* anatase titanium dioxide, shear strain of +1.5% between the [001] and [110] directions: PBEsol electron effective mass 0.56 m_0 [lab value: unstrained TiO2 (anatase, I41/amd): electron mass 1 m_e (approximate)]
* AgCo₄Ni₃ (P3m1), -2.25% biaxial strain in (0001), no Poisson relaxation: HSEsol calculated E_gap 0.00 eV
* ScMnRuGe2 (I-4m2): MACE-MPA-0 (machine-learned potential) incompressibility 124 GPa
* Zr₂PdSi₂ (Immm): PBEsol (remark: doubtful: the average over energy may be far from the value at the Fermi level itself, and can even change the other way) N(E) within ~0.2 eV of E_F 0.625 states/eV per atom
* TiNb2Al (P42/mmc): AM05 N(E) within ~0.2 eV of E_F 1.361 states/eV per atom
* Ti4S3SeTe4 (P3m1): r2SCAN+rVV10 (remark: doubtful) N(E) within ~0.4 eV of E_F 0.626 states/eV per atom
* YScO3 (Pnma), +1.5% uniaxial strain along [100]: r²SCAN calculated lowest direct band-gap energy E_dir 5.002 eV
* ZrPtSe2Te2 (P-3m1): LDA (remark: doubtful: it includes the strain energy of another functional's geometry) formation energy from the elements -0.84 eV atom⁻¹
* MoCu₃RuNi₃ (Cm): vdW-DF N(E) within ~0.4 eV of E_F 0.991 states/eV per atom
* LiNiGa₆ (P4/mmm): PBEsol (remark: without LO-TO splitting) maximum zone-center phonon frequency (no LO-TO splitting) 256 cm-1
* CH₇N₇O₄ (Pc), under 3 GPa: HSE06+D3 lattice parameter a 3.270 Å, unit-cell edge length b 7.025 Å, unit cell dimension c 13.51 Å, crystal density 1.953 g/cm^3, mean nearest-neighbor separation 1.112 Å, shortest center-to-vertex distance in the N coordination polyhedron 1.005 Å [lab value: CH7N7O4 (Pc): a = 3.599 Å (single crystal, 293 K, single-crystal X-ray diffraction, on the paper's own axes)]
* Ba2Zn2In (C2/c): PET-OMAD-S (machine-learned potential) average volume per atom 29.5 Å³ per atom
* Ti₂Si₂CrC₅ (P3m1): PET-OMat-S (machine-learned potential) (remark: without LO-TO splitting) maximum zone-center phonon frequency (no LO-TO splitting) 761 cm-1
* CsLaIn₂Cl₆ (R3): MACE-MPA-0 (machine-learned potential) formation energy from the elements -1.82 eV atom⁻¹
* As₂Te₅ (C2/m): rev-vdW-DF2 N(E) within ~0.2 eV of E_F 0.138 states/eV per atom
* LiLa2FeO6 (R-3), -2% biaxial strain in the (11-20) plane: HSEsol (remark: not the ground state) calculated E_gap 2.42 eV
* orthorhombic silver aluminate, -1% (001) biaxial strain: PBEsol photon energy at which the absorption coefficient reaches 10 μm⁻¹ 3.525 eV, R at 589 nm 13.78 %, refractive index n (λ = 589 nm) 2.165, extinction coefficient k at 589 nm 0.162, refractive index n (λ = 193 nm) 2.079, extinction coefficient k at 193 nm 0.869
* alpha-tungsten(VI) oxide (P4/ncc), +3.6% [100] uniaxial strain, lateral dimensions fixed: PBEsol (remark: doubtful) electron effective mass 0.24 m_0 [lab value: unstrained WO3 (P21/c): electron mass 0.9 m_e (298 K, approximate value)]
* DyIBr (P2₁/m), lattice fixed to that of LaIBr: rVV10 mean nearest-neighbor separation 3.021 Å, ⟨d⟩ from the Dy site to its 6 NNs 3.056 Å
* PtPd₂Cu₉ (P4/mmm): EAM (force field) incompressibility 125 GPa
* Bi3InSe6 (R-3m), R-3m order with 0% unlike pairs: optPBE-vdW (remark: doubtful: it includes the strain energy of another functional's geometry) formation energy from the elements -0.40 eV atom⁻¹
* Sc3Y2Ga2N7 (R3m), at 12 GPa: PBEsol (remark: doubtful: the gap is so narrow that the bands may be inverted) direction-averaged hole mass m_h (harmonic mean) 0.572 m_0
* InS (Pnnm), +1.5% uniaxial strain along [001]: r²SCAN average volume per atom 24.9 Å³ per atom [lab value: unstrained InS (Pnnm): volume 23.29 Å³/atom (diffraction)]
* Ca4FeNi2C5 (C2/m), +1.5% biaxial strain in the (001) plane: MACE-MPA-0 (machine-learned potential) (remark: not the ground state) average volume per atom 16.0 Å³ per atom
* ferroelectric orthorhombic hafnia, under uniaxial strain of -0.75% in the [001] direction: r²SCAN electron effective mass 1.90 m_0
* Ca₂Cu₂ZnO₂S₂ (I4/mmm): r²SCAN direction-averaged hole mass m_h (harmonic mean) 0.707 m_0
* Mg6Cd2Zn4Te3Se9 (Pm): PBEsol calculated lowest direct band-gap energy E_dir 0.492 eV
* GeTiSe3 (R-3), at 3 GPa: rev-vdW-DF2 average volume per atom 21.2 Å³ per atom
* L21 MnCo₂Si, -2% (111) biaxial strain: r²SCAN net magnetization 1.25 μ_B/atom [lab value: unstrained MnCo2Si (Fm-3m): saturation moment per atom 1.195 μB (single crystal, 5 K, SQUID magnetometry)]
* cerium sesquioxide (P3̄m1), -4.5% biaxial strain in (112̄0), no Poisson relaxation: r²SCAN N(E) within ~0.2 eV of E_F 1.136 states/eV per atom, spin polarization near the Fermi level 99.25 %, maximum local spin moment 0.912 μ_B
* RhLi₇ (Fm3̄m): HSE06 N(E) within ~0.2 eV of E_F 0.320 states/eV per atom
* Ta₂CrFeRu₂ (C2/m), under uniaxial strain of +1.5% in the [100] direction: r²SCAN (remark: doubtful) N(E) within ~0.2 eV of E_F 1.060 states/eV per atom, spin polarization near the Fermi level -20.61 %, maximum local spin moment 2.528 μ_B, ΔE vs. the undeformed cell 1.592 meV/atom, σ (uniaxial, tension positive) 2.153 GPa